First-principles data

Within HISS+SOC, TiV2C (Cmcm) is found to have a computed energy gap of 0.00 eV.
monoclinic Ba4NaCuO6 (C2/m) was studied in HSE06, where its computed energy gap equals 2.52 eV.
Within optB88-vdW, tetragonal YbCo2 (I4_1/amd) (remark: 4f levels left out) is found to have a computed energy gap of 0.00 eV.
tetragonal CdIn2Te4 (I4/m) was studied in HSE06, where its computed energy gap equals 1.32 eV. In the lab, CdIn2Te4 (I-4) shows a band gap of 1.2 eV (295 K, photocurrent spectroscopy).
Within PBEsol, orthorhombic GaBP2 (Pmc2_1) (remark: doubtful: the gap is so narrow that the bands may be crossed or inverted) is found to have a computed energy gap of 0.11 eV.
Within HSE06, AgInTe2 (I-42m) (-1% biaxial strain in the (110) plane) is found to have a computed energy gap of 1.69 eV. In the lab, unstrained AgInTe2 (chalcopyrite, I-42d) shows a band gap of 0.97 eV (300 K).
rhombohedral BaPd2Sn (R-3m) (on the lattice of BaRh2Sn) was studied in WC, where its computed energy gap equals 0.00 eV.
Within HSE06, CsCl-type CoGa (at 9 GPa) is found to have a computed energy gap of 0.00 eV.
Within evGW@r²SCAN, monoclinic Ba2SnPbO6 (C2/m) is found to have a computed energy gap of 1.56 eV.
Within rVV10, NiSi2 (Fm-3m) is found to have a computed energy gap of 0.00 eV.
orthorhombic SnS (Cmc2_1) (at 4 GPa) was studied in HSE06, where its computed energy gap equals 0.62 eV. As measured, SnS (orthorhombic distorted rocksalt) at ambient pressure has a band gap of 1.1 eV.
Within HSE06, RbLaIn2Cl6 (R3) (+0.8% biaxial strain in the (10-10) plane) is found to have a computed energy gap of 4.42 eV.